Computed values

[optB86b-vdW] InSnF3 in R-3: formation energy per atom = -2.1 eV atom⁻¹
[r2SCAN] KLaHfO4 in P-421m: formation energy per atom = -3.4 eV atom⁻¹
[r2SCAN] NaBaLaCl6 in P3: formation energy per atom = -2.7 eV atom⁻¹
[r2SCAN+rVV10] CsNbO3 in I4/mmm: formation energy per atom = -2.7 eV atom⁻¹
[optB86b-vdW] InGaSe3 in P-3m1: formation energy per atom = -0.5 eV atom⁻¹
[PBE] CrIr3 in Pm-3m, NM calculation: formation energy per atom = -0.2 eV atom⁻¹
[r2SCAN] ZrGa2 in Cmmm: formation energy per atom = -0.6 eV atom⁻¹
[r2SCAN] Pt2Si in I4/mmm: formation energy per atom = -0.8 eV atom⁻¹; vs measured: formation enthalpy -190 kJ/mol (298.15 K, calorimetry)
[r2SCAN] RbCaBi2O6 in Pmc21: formation energy per atom = -1.6 eV atom⁻¹
[r2SCAN] LiInTe2O8 in C2/c: formation energy per atom = -1.4 eV atom⁻¹
[PBE] BaIr in Pm-3m: formation energy per atom = 0.4 eV atom⁻¹
[PBE] LaThN2 in R-3m: formation energy per atom = -1.5 eV atom⁻¹